1. Co2Fe3Ni7 (Pmmm, no. 47): rSCAN calculated energy band gap 0.00 eV
2. GaIn3P4 (P-43m, no. 215), -1% biaxial strain in the (001) plane: DFT (PBEsol) calculated energy band gap 0.79 eV; vs experiment: In0.75Ga0.25P (P63mc): band gap = 1.6 eV (nanostructure, 10 K, photoluminescence assigned to band-to-band emission)
3. WMoTe4 (P-6m2), at 4 GPa: DFT-LDA calculated energy band gap 0.45 eV
4. HgMn2Ni4Si (R-3m, no. 166): SevenNet-l3i5 (machine-learned potential) shear modulus (VRH average) 24.33 GPa, Young's modulus E in the Hill approximation 65.41 GPa, C11 177.4 GPa, C12 86.14 GPa, C13 43.95 GPa, C33 57.14 GPa
5. BaCdSi2 (Amm2, no. 38): SevenNet-0 (machine-learned potential) (remark: doubtful: it relaxed to a cell whose proportions differ from the given one's by over 8%; without LO-TO splitting) top zone-centre optical mode 329 cm^-1
6. monoclinic AlGaO3 (C2/m, no. 12), +5.4% shear strain between [010] and [001]: GLLB-SC calculated energy band gap 6.09 eV; vs experiment: AlGaO3 (alloy, R-3c): band gap = 6.45 eV (film, XPS energy-loss onset)
7. Ba3Hf2O9Pb (P4/mmm, no. 123): MACE-MPA-0 (machine-learned potential) incompressibility 134 GPa
8. ClCs2F (R-3m, no. 166), +2.4% biaxial strain in the (0001) plane: r2SCAN meta-GGA energy relative to the unstrained structure 2.294 meV per atom, mean in-plane normal stress in the tension-positive convention 0.513 GPa